First-principles data

W2GeSi3 (#6), +1.5% uniaxial strain along [001]; r²SCAN; mean density of states in a window of roughly ±0.4 eV centred on E_F 0.123 states/eV per atom; strain energy 4.220 meV/atom; σ (uniaxial, tension positive) 6.499 GPa
B2 nickel monoaluminide (#221); GGA-PBEsol; volume 11.8 Å³ per atom; vs observed: volume 11.96 Å³/atom (diffraction)
Pb2Si3C5 (C2); GGA-PBEsol; enthalpy of formation 0.52 eV per atom
InAlP2 (#115); HSEsol; computed E_g^dir 2.054 eV; vs observed: Al0.5In0.5P (alloy, F-43m): smallest direct gap 2.69 eV (film, 5 K)
19H-SiC (P3m1); GGA-PBE; volume 10.5 Å³ per atom; vs observed: volume 10.34 Å³/atom (diffraction)
fluorite cadmium fluoride, -1.2% biaxial strain in the (001) plane; HSE06@PBE; computed bandgap 5.16 eV; vs observed: unstrained CdF2 (Fm-3m): band gap 7.8 eV (an indirect gap, at an unstated temperature)
Ti4Cr2AlSn (R-3m); GGA-PBEsol; mean density of states in a window of roughly ±0.2 eV centred on E_F 0.538 states/eV per atom
InSc2BN4 (#119); LDA; directional harmonic mean hole mass ⟨1/m_h*⟩⁻¹ 0.518 m0
NbTaC2 (#160); rVV10; mean density of states in a window of roughly ±0.2 eV centred on E_F 0.421 states/eV per atom; Fermi-surface average of v_F 5.427 10⁵ m/s
cesium magnesium iodide (#194), on the lattice of CsMnI3; r²SCAN+rVV10; average electron effective mass 0.56 m0
β-gallium selenide, -1.5% biaxial strain in the (0001) plane; PBE+D3(BJ); strain energy 4.373 meV/atom; direction-averaged in-plane stress σ_ip (positive for tension) -1.784 GPa
SnO, sheet, +4% uniaxial strain in its plane, at right angles to a shortest lattice vector, other dimensions held; rSCAN (remark: doubtful: it relaxed to a cell whose proportions differ from the given one's by over 8%); ionization potential (IP) 5.75 eV
AuAg2Bi2 (#64), -1.2% biaxial strain in the (100) plane; r²SCAN; strain energy 2.534 meV/atom; direction-averaged in-plane stress σ_ip (positive for tension) -1.644 GPa
WMo3N4 (#12); PET-MAD-S 1.6 (machine-learned potential) (remark: without LO-TO splitting); highest-frequency Γ mode without LO–TO splitting 629 cm-1
boron nitride (#187); rev-vdW-DF2; volume 8.8 Å³ per atom; vs observed: BN (F-43m): volume 5.91 Å³/atom (diffraction)
tantalum phosphide (#187); GGA-PBEsol; mean density of states in a window of roughly ±0.2 eV centred on E_F 0.147 states/eV per atom
Sr2HfTiO6 (#38), +0.75% biaxial strain in the (001) plane; LDA; average electron effective mass 1.82 m0
cobalt aluminide (#166); SevenNet-0 (machine-learned potential); volume 12.8 Å³ per atom
Ni3GeSi2 (Pm), +2% uniaxial strain along [001]; LDA; mean density of states in a window of roughly ±0.4 eV centred on E_F 0.310 states/eV per atom
Cr3Si-type triniobium aluminide; optB88-vdW; mean density of states in a window of roughly ±0.2 eV centred on E_F 1.491 states/eV per atom
SnSi4Ge5 (#119), -2.4% biaxial strain in the (001) plane; GGA-PBEsol; strain energy 11.54 meV/atom; direction-averaged in-plane stress σ_ip (positive for tension) -3.476 GPa
NiAs-type NbS (P63/mmc); WC; mean density of states in a window of roughly ±0.2 eV centred on E_F 1.054 states/eV per atom; Fermi-surface average of v_F 3.139 10⁵ m/s; relative total energy (P-6m2 phase taken as zero) 359.3 meV/atom
AlIn4GaTe3Se3, two-dimensional crystal, -0.75% biaxial strain in its plane; GGA-PBEsol (remark: doubtful); directional harmonic mean hole mass ⟨1/m_h*⟩⁻¹ 2.957 m0
La2O2Se (P-3m1), +1% biaxial strain in the (10-10) plane; GGA-PBEsol; directional harmonic mean hole mass ⟨1/m_h*⟩⁻¹ 0.918 m0; strain energy 1.950 meV/atom; direction-averaged in-plane stress σ_ip (positive for tension) 1.629 GPa
WMoO6 (#99), -2% biaxial strain in the (001) plane; GGA-PBE; computed bandgap 0.15 eV
Ge4S2SeTe (#6); rev-vdW-DF2; unit cell dimension a 4.475 angstrom; lattice parameter b 3.863 angstrom; unit cell dimension c 10.86 angstrom; mass density 4.962 g cm⁻³; mean distance to the closest neighbouring atom 2.533 angstrom; ∠(a, c) of the conventional cell 90.02 deg
Mg3Zn3STe5 (#156); r²SCAN; volume 29.2 Å³ per atom
TiTaGe2Si2 (F222), -0.75% uniaxial strain along [100]; r²SCAN; volume 15.0 Å³ per atom
diiron boride (#140), spins ferromagnetic; LDA; enthalpy of formation -0.43 eV per atom; vs observed: Fe2B (I4/mcm): formation enthalpy -71.13 kJ/mol (298 K)
TiIrO4 (#47); LDA; mean density of states in a window of roughly ±0.4 eV centred on E_F 0.264 states/eV per atom
HgMgS2 (P4/mmm); GGA-PBE; mean density of states in a window of roughly ±0.2 eV centred on E_F 0.214 states/eV per atom; Fermi-surface average of v_F 5.830 10⁵ m/s
HfTa2O6 (#164); MACE-MPA-0 (machine-learned potential) (remark: doubtful: it relaxed to a cell whose proportions differ from the given one's by over 8%); volume 10.6 Å³ per atom